Calculated properties

Pt5Au (P4/mmm), +2.4% biaxial strain in the (001) plane / DFT (LDA) / mean atomic volume: 15 Å3/atom
Na2Pb2S3 (C2/m) / PET-OMAD-S (machine-learned potential) / mean atomic volume: 28 Å3/atom
tetragonal Ni2 Si2 Zr1 (I4/mmm), -0.75% uniaxial strain along [001] / PET-OMAD-S (machine-learned potential) / mean atomic volume: 13 Å3/atom [observed: unstrained Ni2 Si2 Zr1 (I4/mmm): volume 13.61 Å³/atom (diffraction)]
tetragonal Cd1 Hg2 Se5 Zn2 (I-4m2) / DFT-PBEsol / mean atomic volume: 26 Å3/atom
tetragonal ordered Nb0.5Ta0.5C (P4mm) / DFT-PBEsol / mean atomic volume: 11 Å3/atom
Fe7Pd (Im-3m) / DFT-PBEsol / mean atomic volume: 12 Å3/atom
monoclinic In3 Mg2 Pd2 Sr1 (Cm) / SevenNet-0 (machine-learned potential) / mean atomic volume: 23 Å3/atom
hexagonal magnesium boron nitride (P63/m), at 3 GPa / DFT-r2SCAN / mean atomic volume: 10 Å3/atom [observed: Mg3BN3 (P63/mmc) at ambient pressure: volume 12.46 Å³/atom (diffraction)]
rhombohedral Al1 Cl6 Os1 (R-3m) / PET-OMat-S (machine-learned potential) (remark: not the ground state) / mean atomic volume: 37 Å3/atom
La2AuCu (P4/mmm) / GAM / mean atomic volume: 28 Å3/atom
A15 Mo3Sn (Pm-3n), -1% biaxial strain in the (001) plane / r2SCAN+D3(BJ) / mean atomic volume: 16 Å3/atom
tetragonal Rh1 Y3 Zn2 (P4/mmm) / r2SCAN+D3(BJ)-ATM / mean atomic volume: 21 Å3/atom
ScNiF6 (R-3) / DFT-PBEsol (remark: doubtful) / mean atomic volume: 13 Å3/atom
monoclinic Ag2 Au1 O6 Pd3 (P2/m) / DFT-r2SCAN / mean atomic volume: 14 Å3/atom
α-Ga2O3 (R-3c), +1% biaxial strain in the (10-10) plane / PET-OMAD-S (machine-learned potential) / mean atomic volume: 10 Å3/atom [observed: unstrained Ga2O3 (C2/m): volume 10.44 Å³/atom (273 K, diffraction)]
Ru2RhAg (Pmmm) / optB88-vdW / mean atomic volume: 15 Å3/atom
tetragonal Ge1 In1 Mn2 (P4/mmm) / DFT-HSE06 (remark: doubtful: it relaxed to a cell whose proportions differ from the given one's by over 8%) / mean atomic volume: 19 Å3/atom
trigonal Ac1 H1 Li1 Sb1 (P3m1) / DFT-r2SCAN / mean atomic volume: 21 Å3/atom
tetragonal N2 Ru1 Sr2 (I4/mmm) / DFT-r2SCAN / mean atomic volume: 19 Å3/atom
orthorhombic Al1 As3 In3 Sb1 (Pmm2), at 1.5 GPa / DFT (LDA) / mean atomic volume: 27 Å3/atom
tetragonal Au1 Cd1 Cu1 Si1 Te4 (I-4) / r2SCAN+D3(BJ) / mean atomic volume: 29 Å3/atom
rhombohedral S5 Se3 Sn3 Ti1 (R3m) / DFT-HSE06 / mean atomic volume: 24 Å3/atom
monoclinic Al1 As4 Ga1 In4 P2 (Cm), -0.75% biaxial strain in the (001) plane / PET-MAD-S 1.6+D3(BJ) (machine-learned potential) / mean atomic volume: 25 Å3/atom
tetragonal Co1 Fe1 Sc1 Zr1 (P4mm) / PET-OMat-S (machine-learned potential) / mean atomic volume: 16 Å3/atom
Rh2SbAsSe2 (P21) / DFT-PBEsol / mean atomic volume: 18 Å3/atom
orthorhombic B2 Ir2 La1 (Fddd) / DFT (LDA) / mean atomic volume: 15 Å3/atom
GeTe2 (P63mc) / rVV10 / mean atomic volume: 29 Å3/atom
rhombohedral Cd1 Ga4 P4 S1 (R3m) / PET-OMAD-S (machine-learned potential) / mean atomic volume: 21 Å3/atom
CdZn3Se2STe (Cm) / DFT-HSE06 / mean atomic volume: 25 Å3/atom
hexagonal C1 N1 Ta1 Zr1 (P63mc) / DFT-PBEsol / mean atomic volume: 12 Å3/atom
sulvanite Cu3NbTe4 (P-43m) / DFT-PBEsol / mean atomic volume: 25 Å3/atom
tetragonal Ag1 Al1 Se4 Zn2 (I-42m) / DFT-r2SCAN / mean atomic volume: 24 Å3/atom